DFT results

When a 2D sheet of hexagonal niobium ditelluride in P6₃/mmc (thickness of 3 layers) is calculated with r2SCAN, the density of electronic states g(E) within roughly 0.2 eV on either side of the Fermi level is 0.667 states/eV per atom.

We ran PBEsol on tetragonal MgBeSn₂P₄ in I4̄ and found that its average volume per atom is 22.0 Å^3/atom.

When a neutral S vacancy defect (VS) in hexagonal ordered ScSe₀.₅S₀.₅ in P6₃/mmc (32 atoms per supercell) is calculated with PBEsol (remark: doubtful: the average over energy may be far from the value at the Fermi level itself, and can even change the other way), the density of electronic states g(E) within roughly 0.4 eV on either side of the Fermi level is 0.467 states/eV per atom.

When a neutral Mg interstitial in RbMgH2F in P4/mmm (40-atom cell, from the pure elements) is calculated with r2SCAN, the E_f is 5.36 eV.

When Bi3Sb3O3AsS5 in Cm (far pair) is calculated with PBEsol+D3 (remark: doubtful: it includes the strain energy of another functional's geometry), the energy of the pair relative to the two isolated defects is 1.084 eV.

We ran HSE06 on tetragonal Hf₂Pt₂AlSb in I4̄2d (remark: doubtful: it includes the strain energy of another functional's geometry) and found that its E_f is -1.21 eV/atom.

We ran PBEsol on a (100) slab of La₃GeN (approximately 10 Å thick, indexed in the ordered unit cell, with Lu on the outermost La sites) and found that its E_vac − EF is 2.50 eV.

We ran HSE06 on a (112̄0)-oriented rhombohedral RuNi₂Cu surface in R3m (film 7.7 angstroms in thickness) and found that its density of electronic states g(E) within roughly 0.2 eV on either side of the Fermi level is 0.300 states/eV per atom, its spin polarisation near the Fermi level is -6.59 % and its largest atomic spin magnetic moment is 1.662 μ_B.

When substitutional As on the S site (AsS) in orthorhombic RbKS in Pnma (1/8 substitution) is calculated with WC, the net μ_spin per cell is 1 μ_B and the largest atomic spin magnetic moment is 0.692 μ_B.

When a neutral P-on-C antisite (next to 3 Ti and 3 V) in Ti3VC2P2 in P3m1 (32-atom cell, from the pure elements) is calculated with HSE06 (remark: doubtful: it includes the strain energy of another functional's geometry), the E_f is 0.08 eV.

When tetragonal CdHg₂ZnS₄ in I4̄2m is calculated with PBEsol, the directional harmonic mean hole mass ⟨1/mh*⟩⁻¹ is 0.126 m_0, the Hill-averaged shear modulus GH is 19.78 GPa, the VRH-averaged elastic modulus E is 53.86 GPa, the C11 is 80.48 GPa and the C12 is 57.65 GPa.

We ran r2SCAN+D3(BJ) on triclinic Cu₃Nb₂O₈ in P1̄ (remark: not the ground state) and found that its largest atomic spin magnetic moment is 0.681 μ_B. When it is measured, the ordered moment is 0.69 μB (triclinic, polar helicoidal magnetic phase, powder, for Cu, 1.6 K).